DFT-r2SCAN gives CaCd3O4 (Cmmm, No. 65) a V/N of 13.3 Å3/atom.

PET-OMat-S (machine-learned potential) predicts that Zn2Cd3STe4 (Cm, No. 8) (P = 3 GPa) has a V/N of 29.3 Å3/atom.

DFT-HSE06 gives VTaZr2Ge2 (Immm, No. 71) a V/N of 17.6 Å3/atom.

DFT-PBEsol gives Pd3Y2Mg (P4/mmm, No. 123) a V/N of 19.1 Å3/atom.

SevenNet-l3i5 (machine-learned potential) gives Zr2LaCd3 (P4/mmm, No. 123) (remark: doubtful: it relaxed to a cell whose proportions differ from the given one's by over 8%) a V/N of 24.0 Å3/atom.

DFT-r2SCAN predicts that SrLi2GeSe4 (I-42m, No. 121) (P = 0.5 GPa) has a V/N of 24.0 Å3/atom.

PET-OMat-S (machine-learned potential) gives Fe3Ce2LaGe9 (Fmm2, No. 42) (+1.5% isotropic strain within the (001) plane) a V/N of 18.9 Å3/atom.

DFT-PBEsol gives AlAg7 (I4/mmm, No. 139) a V/N of 16.4 Å3/atom.

optPBE-vdW predicts that BeRbP (P63/mmc, No. 194) has a V/N of 22.7 Å3/atom.

DFT-r2SCAN gives Ni7PdSi8 (Cm, No. 8) (+2% isotropic strain within the (010) plane) a V/N of 12.4 Å3/atom.

PET-OMAD-S (machine-learned potential) gives Cd6SSe3Te2 (P3m1, No. 156) a V/N of 23.4 Å3/atom.

DFT-PBEsol predicts that AlFe2Hf (Fm-3m, No. 225) (+2% strain applied along the [110] axis) has a V/N of 13.3 Å3/atom.

DFT-r2SCAN gives cesium hexafluoroaluminate (I4/mmm, No. 139) a V/N of 20.1 Å3/atom. As measured, Cs3AlF6 (Fm-3m) has a volume of 20.26 Å³/atom (diffraction).

PET-OMat-S (machine-learned potential) gives AgLa4S7 (C2/m, No. 12) (+1.2% isotropic strain within the (010) plane) a V/N of 25.7 Å3/atom.

DFT-PBEsol gives AlCo3Ti2 (P4/mmm, No. 123) (-0.75% isotropic strain within the (001) plane) a V/N of 12.2 Å3/atom.

DFT-PBEsol predicts that ScYLa2O6 (P-6m2, No. 187) (-1% strain applied along the [0001] axis) has a V/N of 19.2 Å3/atom.

DFT-PBEsol predicts that Sr3Pb3N2Bi2 (P-3m1) has a V/N of 26.9 Å3/atom.

DFT-PBEsol predicts that VMo3WC5 (Amm2, No. 38) has a V/N of 10.0 Å3/atom.

DFT-r2SCAN predicts that LiLa2RuO6 (P21/c) (-1.2% biaxial strain in the (001) plane) has a V/N of 12.1 Å3/atom. Measurements on unstrained LiLa2RuO6 (P21/c) find a volume of 12.20 Å³/atom (diffraction).

DFT-r2SCAN predicts that FeSi5 (I4/mcm, No. 140) (-1% isotropic strain within the (001) plane) has a V/N of 12.7 Å3/atom.

DFT-PBEsol gives Cu2AuAl (P4/mmm) a V/N of 13.5 Å3/atom.

DFT-HSE06 predicts that ilmenite NiTiO3 (R-3) (at 4 GPa) has a V/N of 9.9 Å3/atom. As measured, NiTiO3 (R-3) at ambient pressure has a volume of 10.11 Å³/atom (diffraction).

GFN1-xTB (tight binding) gives Mo2WS2Se4 (Cm, No. 8) (-3.6% isotropic strain within the (001) plane) a V/N of 17.8 Å3/atom.

DFT-PBEsol gives Al5Co2Nb (I4/mmm, No. 139) a V/N of 13.5 Å3/atom.

HSEsol predicts that CuAu5Ag4 (P2/m, No. 10) has a V/N of 16.4 Å3/atom.

DFT-r2SCAN predicts that BiAu4In2Sb (Amm2, No. 38) (+1.6% strain applied along the [010] axis) has a V/N of 22.5 Å3/atom.

DFT-PBEsol gives AgPd8 (I4/mmm, No. 139) (+1.2% isotropic strain within the (001) plane) a V/N of 14.8 Å3/atom.

DFT-PBEsol gives CuPdCa2P2 (P-6m2, No. 187) (-1% isotropic strain within the (0001) plane) a V/N of 18.5 Å3/atom.

GFN1-xTB (tight binding) gives Ga2In4P5As (P3m1, No. 156) a V/N of 25.0 Å3/atom.

PET-OMAD-S (machine-learned potential) predicts that SnGe5N8 (F-43m, No. 216) has a V/N of 10.5 Å3/atom.

DFT-PBEsol predicts that AlGa2P3 (Cm, No. 8) (Cm configuration, 44% heteroatomic pairs) has a V/N of 20.2 Å3/atom.

BEEF-vdW gives InNi12Si3 (P4/mmm, No. 123) a V/N of 11.5 Å3/atom.